MoHfO<sub>5</sub> (I4mm, #107); optB88-vdW; formation energy per atom: -2.66 eV/atom
Y4MnCuTi2O12 (P-1), -4.5% biaxial strain in the (001) plane, other dimensions held; DFT (PBE); average distance from each atom to its closest neighbor: 1.975 Å; shortest Mn nearest-neighbour distance: 1.875 Å; largest Mn–ligand distance in the first coordination shell: 2.114 Å
hexagonal CdTe, 1.5 GPa; DFT (r2SCAN); lowest zone-center optical phonon frequency (negative if imaginary): 25.16 cm^-1
LuNaO<sub>2</sub> (I4<sub>1</sub>/amd, #141), biaxially strained by +0.75% in the (001) plane; DFT (PBE); strain-induced change in total energy: 1.087 meV per atom; mean in-plane normal stress in the tension-positive convention: 1.909 GPa
kesterite Cu2ZnSnSe4 (I-4); SevenNet-0 (machine-learned potential); formation energy per atom: -0.41 eV/atom [expt.: formation enthalpy -392 kJ/mol (calorimetry of direct synthesis from the elements)]
InSbSe<sub>2</sub>Te, sheet, same cell size and shape as BiSbSe<sub>2</sub>Te; hybrid DFT (HSE06); calculated bandgap energy: 1.16 eV
ordered Ga<sub>0.5</sub>Al<sub>0.5</sub>As (Cm, #8); DFT (r2SCAN); cell volume per atom: 22.8 Å^3/atom
L10 PdFe, 2.5 GPa; DFT (PBEsol); relative volume change: -1.230 %